DFT results

Calculations on NbCo4Al3 in P4/mmm with DFT (r2SCAN) yield a cell volume per atom of 11.9 Å3/atom. Calculations on LiCuAl2Se2S2 in C2 with PBEsol+D3 yield a cell volume per atom of 19.9 Å3/atom. Calculations on titanium carbide in P63/mmc, no. 194 with BLYP yield a cell volume per atom of 11.1 Å3/atom. When TiC (Fm-3m) is measured, the volume is 10.13 Å³/atom (diffraction). With r2SCAN+D3(BJ), we obtain for C3H20N4S10 in Fmm2 (at 0.5 GPa) a cell volume per atom of 13.0 Å3/atom. Calculations on In3AlP3As in P3m1, no. 156 (ε_biax = -2.25% in the (0001) plane) with hybrid DFT (HSE06) yield a cell volume per atom of 24.1 Å3/atom. Calculations on La2HfRh4Sn3 in P-4m2, no. 115 with PET-MAD-S 1.6 (machine-learned potential) yield a cell volume per atom of 21.8 Å3/atom. Calculations on Nb3FeCu in Fmmm with DFT (r2SCAN) yield a cell volume per atom of 15.9 Å3/atom. Calculations on In3Ga2N4As in I-4m2, no. 119 with DFT (PBEsol) yield a cell volume per atom of 15.7 Å3/atom. With PET-MAD-S 1.6 (machine-learned potential), we obtain for RhAl2Cu2 in P4/m, no. 83 (ε_biax = -1% in the (001) plane) (remark: doubtful: it relaxed to a cell whose proportions differ from the given one's by over 8%) a cell volume per atom of 12.7 Å3/atom. Calculations on WOBr4 in I4 (-0.75% biaxial strain in the (001) plane) with rev-vdW-DF2 yield a cell volume per atom of 25.8 Å3/atom. Calculations on ordered AlBr1.5I1.5 in P-6, no. 174 (at p = 3 GPa) with r2SCAN+D3(BJ) yield a cell volume per atom of 31.7 Å3/atom. With DFT (r2SCAN), we obtain for Cr3AgSe8 in C2/m, no. 12 (treated as non-magnetic) a cell volume per atom of 23.7 Å3/atom.